We ran optPBE-vdW on AgBiS₂ (silver bismuth sulfide) in R3m and found that its mean atomic volume is 28.1 Å³/atom. Measurements on AgBiS2 (P-3m1) find a volume of 22.79 Å³/atom (diffraction).
We ran MACE-MPA-0 (machine-learned potential) on GaLuO₃ in R3m and found that its mean atomic volume is 13.0 Å³/atom.
When Cu₃Ag₃Sn₂Bi₂ in Pm is calculated with hybrid DFT (HSE06), the mean atomic volume is 20.3 Å³/atom.
When SnPb₄Se₅ in R3̄m (+1.2% [11̄00] uniaxial strain) is calculated with GFN1-xTB (tight binding), the mean atomic volume is 25.2 Å³/atom.
When Zr₂SeS in P3̄m1 is calculated with MACE-MPA-0 (machine-learned potential), the mean atomic volume is 18.9 Å³/atom.
When C6H8O4 in P1 (at 4 GPa) is calculated with r2SCAN+D3(BJ), the mean atomic volume is 7.3 Å³/atom.
When TiMoAlC in P3̄m1 is calculated with PET-OMat-S (machine-learned potential), the mean atomic volume is 13.7 Å³/atom.
We ran DFT (PBEsol) on Ag₁₀Te₄SeS in C2 (P = 1.5 GPa) and found that its mean atomic volume is 23.4 Å³/atom.
We ran GFN1-xTB (tight binding) on GaAl₃P₄ in Pmm2 and found that its mean atomic volume is 21.7 Å³/atom.
When C₁₀H₈Br₂Cl₂Bi₂Pt in P1̄ is calculated with HSE06+D3(BJ), the mean atomic volume is 14.7 Å³/atom.
We ran PET-OMat-S (machine-learned potential) on Ti₂SiGe in C2/m ((100) in-plane biaxial strain of -0.5%) and found that its mean atomic volume is 15.4 Å³/atom.
We ran PET-OMat-S (machine-learned potential) on Hf₂ZrNi₄Ge₂Si₂ in Immm and found that its mean atomic volume is 14.5 Å³/atom.
When cubic perovskite silver tantalate is calculated with hybrid DFT (HSE06), the mean atomic volume is 12.4 Å³/atom. In experiments on AgTaO3 (R3c), the volume is 12.10 Å³/atom (diffraction).
We ran rev-vdW-DF2 on W3Se2Te4 in P3m1 (+0.8% uniaxial strain along [1-100]) and found that its mean atomic volume is 24.6 Å³/atom.
When K₂NaYCl₆ in R3̄ ((0001) in-plane biaxial strain of +3%) is calculated with DFT (r2SCAN), the mean atomic volume is 29.7 Å³/atom.
When RuCo₂GeSi₂ in Amm2 (-1% [001] uniaxial strain) is calculated with SevenNet-0 (machine-learned potential), the mean atomic volume is 12.0 Å³/atom.